Task: estimate the DFT-PBE result for In4AlN3Sb2 (R3m).
Answer: volume 20 Å³/atom

Q: What does PET-OMAD-S (machine-learned potential) give for B20 chromium monosilicide (biaxial ε∥ = +3%, (001) plane)?
A: The volume is 12 Å³/atom.
Experimentally, unstrained CrSi (P213) has a volume of 12.33 Å³/atom (diffraction).

Q: What does DFT-PBE give for Fe2CoAu (P4/mmm) (-4.5% biaxial strain in the (110) plane)?
A: The volume is 13 Å³/atom.

Task: estimate the PBE+D3(BJ) result for Hf2VS6 (C2/m).
Answer: volume 20 Å³/atom

Q: What does MS2 give for B1 tantalum(IV) carbide?
A: The volume is 11 Å³/atom.
In the lab, it shows a volume of 11.04 Å³/atom (diffraction).

Q: What does DFT-PBE give for rock-salt iron mononitride (remark: not the ground state; doubtful)?
A: The volume is 8 Å³/atom.
In experiments on FeN (F-43m), the volume is 9.99 Å³/atom (diffraction).

Q: What does MACE-MPA-0+D3(BJ) (machine-learned potential) give for Sr2HfTiO6 (Amm2)?
A: The volume is 13 Å³/atom.

Q: What does DFT (r2SCAN) give for tetragonal VGeSi (I4mm, #107)?
A: The volume is 14 Å³/atom.